DFT results

According to r2SCAN, Li5O6Os (space group No. 12) has an average volume per atom of 8.5 Å³ per atom.
According to r2SCAN, C5Hf2Ta3 (space group No. 139) has an average volume per atom of 11.6 Å³ per atom.
According to r2SCAN, LiAgMnTe2 (space group Fdd2) has an average volume per atom of 27.1 Å³ per atom.
At the r2SCAN+U level, AcFeMnO6Sr (space group No. 216) shows an average volume per atom of 11.9 Å³ per atom.
According to r2SCAN, Ca2Co2Ge5V (space group No. 72) has an average volume per atom of 16.9 Å³ per atom.
According to PBE, TbMg5 (space group P6/mmm) (no spin) has an average volume per atom of 24.8 Å³ per atom.
At the PBE level, H3NTb2 (space group No. 224) shows an average volume per atom of 12.7 Å³ per atom.
At the r2SCAN+U level, O6ReSr2Ti (space group No. 225) shows an average volume per atom of 12.3 Å³ per atom.
According to r2SCAN+rVV10, OsSeZr (space group No. 216) has an average volume per atom of 19.1 Å³ per atom.
Experiment gives NaYO2 (C2/c) a volume of 13.62 Å³/atom (diffraction). At the PBE level, NaYO2 (space group P63/mmc) shows an average volume per atom of 14.4 Å³ per atom.
According to r2SCAN, BiGdPd2 (space group No. 139) has an average volume per atom of 20.8 Å³ per atom.
Measurements on Fe2NaO3 (P-3m1) find a volume of 10.42 Å³/atom (diffraction). At the r2SCAN+U level, Fe2NaO3 (space group No. 8) shows an average volume per atom of 10.5 Å³ per atom.
According to optB86b-vdW, Ac5Bi4CsS2 (space group No. 164) has an average volume per atom of 38.2 Å³ per atom.
At the r2SCAN+U level, Cs3FeO4 (space group No. 23) shows an average volume per atom of 39.0 Å³ per atom.
At the PBE level, BCoFe2 (space group No. 82) shows an average volume per atom of 9.6 Å³ per atom.
At the r2SCAN+rVV10 level, Mn2CrHf2N5 (space group Cmc21) shows an average volume per atom of 11.5 Å³ per atom.
According to r2SCAN, Ag2F5K2 (space group No. 31) has an average volume per atom of 17.8 Å³ per atom.
Measurements on HBO2 (P21/c) find a volume of 8.87 Å³/atom (diffraction). According to r2SCAN+rVV10, HBO2 (space group P1) has an average volume per atom of 7.8 Å³ per atom.
At the r2SCAN level, AgPd3Sn8 (space group No. 221) shows an average volume per atom of 23.4 Å³ per atom.
At the optB86b-vdW level, BiBr2CuS (space group No. 63) shows an average volume per atom of 23.6 Å³ per atom.
At the r2SCAN+rVV10 level, Be8C4Cu (space group No. 160) shows an average volume per atom of 7.6 Å³ per atom.
At the r2SCAN+rVV10 level, AuCl2Rb (space group No. 12) shows an average volume per atom of 29.7 Å³ per atom.
According to r2SCANh, LuSeF (space group P21/m) has an average volume per atom of 20.2 Å³ per atom.
At the PBE level, Nb5Rh (space group No. 194) shows an average volume per atom of 18.1 Å³ per atom.
At the r2SCAN level, CuMnTe2 (space group Pna21) shows an average volume per atom of 27.8 Å³ per atom.
At the r2SCAN level, Ba4Cu3ReO12 (space group R-3m) shows an average volume per atom of 13.3 Å³ per atom.
At the PBE level, CaNi3Sb3Y2 (space group No. 156) shows an average volume per atom of 21.8 Å³ per atom.
At the r2SCAN+U+rVV10 level, Rb3Ni2MnCl9 (space group P4/mmm) shows an average volume per atom of 23.5 Å³ per atom.
At the r2SCAN level, Ca3Ga2P4 (space group No. 58) shows an average volume per atom of 22.1 Å³ per atom.
According to r2SCAN, Pt2SnTh2 (space group No. 65) has an average volume per atom of 24.5 Å³ per atom.
At the r2SCAN+rVV10 level, Au2O5P (space group No. 2) shows an average volume per atom of 15.8 Å³ per atom.
At the r2SCAN level, 1144-type As4Fe4RbSr shows an average volume per atom of 21.4 Å³ per atom.